Calculated properties

Tersoff (force field) gives Ge₅Si₃ (space group P3m1, No. 156) (under uniaxial strain of +1.6% in the [11̄00] direction) a volume of 22 Å³/atom. DFT-PBEsol gives a sheet of WMoS2Se2 (+2.25% biaxial strain in its plane) (remark: without LO-TO splitting) a top optical phonon of 401 cm-1. HSE06@PBE gives MgZnO2 (space group Pm) (+2% biaxial strain in the (010) plane) a calculated smallest direct gap of 3.271 eV. When MgZnO2 (alloy, P63mc) is measured, the band gap is 4.5 eV (film). DFT (LDA) gives TiMo (space group Cmmm, No. 65) (at 8 gigapascals) a volume of 15 Å³/atom.